C5H4O3 (P21/c) by HSE06+D3 → smallest first-neighbour distance of carbon 1.075 Å, longest C–neighbour distance in the first coordination sphere 1.453 Å
triclinic As$_{2}$S$_{7}$ (P$\bar{1}$), on the lattice of P2S7 by SG4 → calculated minimum direct energy gap 1.244 eV
cubic Fr$_{2}$NiF$_{6}$ (Fm$\bar{3}$m), +1.5% biaxial strain in the (001) plane by HSE → D$_{calc}$ 5.207 g/cm³, average nearest-neighbor distance 2.117 Å, smallest first-neighbour distance of fluorine 1.778 Å, longest F–neighbour distance in the first coordination sphere 1.780 Å
trigonal W$_{2}$SSe$_{2}$Te (P3m1), +1.6% biaxial strain in the (0001) plane by GW (G0W0@r²SCAN) → calculated E$_{gap}$ 0.84 eV
L12 FePt3 (Pm-3m), at 7.5 GPa by GGA-PBEsol (remark: not the ground state) → calculated E$_{gap}$ 0.00 eV
cubic RhMn (Pm$\bar{3}$m) by GGA-PBEsol → single-crystal elastic constant C12 164.2 GPa, single-crystal elastic constant C44 124.7 GPa, highest spin moment of any atom 3.312 Bohr magnetons, Poisson's ratio (Hill) 0.301, polycrystalline P-wave velocity 5.846 km/s, isotropic aggregate V$_{S}$ 3.122 km/s; vs measured: RhMn (tetragonal CuAu (L1_0) type, P4/mmm): ordered moment 2.3 μB (for Mn, 77 K, neutron diffraction)
Zr6WSb2 (P-62m) by PET-OMat-S (machine-learned potential) → single-crystal elastic constant C44 58.72 GPa, Poisson's ratio (Hill) 0.325, polycrystalline P-wave velocity 4.528 km/s, isotropic aggregate V$_{S}$ 2.307 km/s, Debye temperature from elastic constants 273.6 K
orthorhombic MgCu$_{2}$SiS$_{4}$ (Pmn2$_{1}$), -1% biaxial strain in the (001) plane by HSE → lattice constant a 7.486 Å, lattice constant b 6.400 Å, c 6.240 Å, D$_{calc}$ 3.419 g/cm³, average nearest-neighbor distance 2.210 Å, smallest first-neighbour distance of magnesium 2.423 Å; vs measured: MgCu2SiS4 (Pmn21): a = 7.563, b = 6.448, c = 6.179 Å (single crystal, single-crystal X-ray diffraction, on the paper's own axes); unstrained MgCu2SiS4 (orthorhombic, Pmn21): density 3.392 g/cm³ (from X-ray cell)
tetragonal CsMnOSe (P4/nmm) by r²SCAN (remark: not the ground state) → cell volume per atom 25.5 Å3/atom
monoclinic NbW$_{2}$AgAl$_{5}$ (C2) by MACE-MPA-0 (machine-learned potential) → formation energy per atom -0.04 eV atom⁻¹
cubic CmPt$_{2}$ (Fd$\bar{3}$m) by PBEsol+SOC → density of states within about 0.2 eV of the Fermi energy 0.479 states/eV per atom, highest spin moment of any atom 6.399 Bohr magnetons, magnitude of the largest atomic orbital magnetic moment 0.131 Bohr magnetons
V2Zr2Se7Te (Pm), on the lattice of Hf2Zr2Se7Te by HSE06+D3(BJ) → net magnetic moment μ 0.23 μ_B/atom